Calculated properties

According to AM05, Mn2Sc Laves phase has a mean atomic volume of 13.3 Å³/atom. According to PET-OMat (a learned potential that was trained on PBE), at its own relaxed structure and not DFT's, Zr5Ge3 (P63/mcm, #193) has a mean atomic volume of 20.0 Å³/atom. According to revPBE, tetrahedrite Cu12Sb4S13 has a mean atomic volume of 20.0 Å³/atom. In experiments on it, the volume is 19.00 Å³/atom (295 K, diffraction). At the RPBE level, inverse spinel Fe2NiO4 (Imma, #74) shows a mean atomic volume of 10.7 Å³/atom. At the DFT-r2SCAN level, Mn2Al3Si3O14H3 (P21/m, #11) shows a mean atomic volume of 9.1 Å³/atom. Measurements on it find a volume of 9.33 Å³/atom (diffraction). At the optB86b-vdW level, ZnTe (F-43m) shows a mean atomic volume of 28.8 Å³/atom. In the lab, it shows a volume of 28.22 Å³/atom (diffraction). According to vdW-DF-cx, VAgCs2S4 (Fddd, #70) has a mean atomic volume of 29.8 Å³/atom. As measured, it has a volume of 30.87 Å³/atom (diffraction). At the revTPSS level, HfAu3 (Pmmn) shows a mean atomic volume of 17.5 Å³/atom. At the PBE+D3 level, inyoite (CaB3O3(OH)5·4H2O) shows a mean atomic volume of 8.2 Å³/atom. At the r2SCAN+D4 level, RbPb2Br5 (I4/mcm) shows a mean atomic volume of 32.8 Å³/atom. In the lab, it shows a volume of 32.05 Å³/atom (diffraction). According to DFT-HSE06, monazite LaPO4 has a mean atomic volume of 12.9 Å³/atom. In the lab, it shows a volume of 12.74 Å³/atom (diffraction). According to BLYP, klockmannite CuSe (P63/mmc, #194) has a mean atomic volume of 22.1 Å³/atom. Measurements on it find a volume of 19.31 Å³/atom (diffraction). According to PBE0, Al6BeO10 (P21/c, #14) has a mean atomic volume of 8.6 Å³/atom. At the rVV10 level, TiAg2Cs2S4 (P42/mcm, #132) shows a mean atomic volume of 28.0 Å³/atom. Experiment gives it a volume of 27.35 Å³/atom (153 K, diffraction). At the BLYP level, Fe4CaSb12 (Im-3, #204) shows a mean atomic volume of 24.7 Å³/atom. According to vdW-DF-cx, SnMn3 (P63/mmc, #194) has a mean atomic volume of 13.7 Å³/atom. As measured, it has a volume of 15.77 Å³/atom (diffraction). At the revPBE+D3 level, ZnGd2BaO5 (Pnma, #62) shows a mean atomic volume of 14.3 Å³/atom. As measured, it has a volume of 14.36 Å³/atom (diffraction). At the DFT-HSE06 level, rock salt NaI shows a mean atomic volume of 34.2 Å³/atom. Measurements on NaI (Fm-3m) find a volume of 33.90 Å³/atom (diffraction). At the PBE0 level, C15 Al2Y shows a mean atomic volume of 20.2 Å³/atom. According to OFR2, defect chalcopyrite Ga2ZnSe4 (I-4, #82) has a mean atomic volume of 23.6 Å³/atom. According to r2SCAN+D3, CrSmO3 (Pnma, #62) has a mean atomic volume of 11.2 Å³/atom. As measured, CrSmO3 (Pm-3m) has a volume of 11.50 Å³/atom (diffraction). At the revTPSS level, K2Mn(SO4)2·2H2O (P-1, #2) shows a mean atomic volume of 12.3 Å³/atom. In the lab, it shows a volume of 11.94 Å³/atom (diffraction). According to DFT-PBE, BaSn2S5 (Pccn) has a mean atomic volume of 26.7 Å³/atom. When it is measured, the volume is 25.21 Å³/atom (293 K, diffraction). At the PBE0 level, CsPbI2Br (Pnma) shows a mean atomic volume of 46.5 Å³/atom. In experiments on CsPbI2Br (P21/m), the volume is 48.16 Å³/atom (295 K, diffraction).